PdNiSi2 [Pmm2], -0.75% uniaxial strain along [001]
functional: GGA-PBEsol
density of states within about 0.4 eV of the Fermi level: 0.277 states/eV per atom
energy relative to the unstrained cell: 0.593 meV/atom
uniaxial stress, positive in tension: -1.995 GPa

wurtzite BP [P6₃mc, No. 186]
functional: MS2
volume: 11.6 Å³ per atom
experimental value: BP (F-43m): volume 11.68 Å³/atom (diffraction)

ZrHf₃O₈ [P1, No. 1], +0.75% isotropic strain within the (001) plane
functional: MACE-MPA-0 (machine-learned potential)
volume: 11.5 Å³ per atom

CuAgRu [P3m1, No. 156]
functional: r²SCAN
density of states within about 0.2 eV of the Fermi level: 0.856 states/eV per atom

ZnCd₂Te₃ [Cm, No. 8], uniaxially strained by +0.5% along [001]
functional: GGA-PBE
theoretical smallest direct gap: 0.581 eV

Sc₂Ge₂Se₅ [P-3m1, No. 164]
functional: rev-vdW-DF2
hole mass (harmonic mean over directions): 0.707 m_e

Al₆NAs₅ [P3m1, No. 156]
functional: LDA
remark: doubtful: the cell is unstable against strain in DFT
elastic constant C11: -15.94 GPa
elastic constant C12: 206.6 GPa
elastic constant C13: 48.82 GPa
elastic constant C33: 153.6 GPa
elastic constant C44: 18.46 GPa

Nb [Im-3m]
functional: PBE+SOC
density of states within about 0.2 eV of the Fermi level: 1.559 states/eV per atom
mean Fermi velocity: 5.462 10⁵ m/s

SnZrPb₂O₆ [Amm2, No. 38]
functional: GGA-PBEsol
volume: 14.1 Å³ per atom

SnSi₃ [P-4m2, No. 115]
functional: LDA
volume: 22.8 Å³ per atom

Pb6ZnSe7 [R-3m]
functional: GGA-PBEsol
lattice constant a: 4.225 Å
lattice constant c: 72.79 Å
density: 8.240 g/cm³
mean distance to the nearest neighbour: 2.973 Å
shortest distance from Zn to its first shell of neighbours: 2.764 Å
longest distance from Zn to its first shell of neighbours: 2.764 Å

Cu₆S₂HCl [C2, No. 5]
functional: GGA-PBEsol
formation energy: -0.13 eV per atom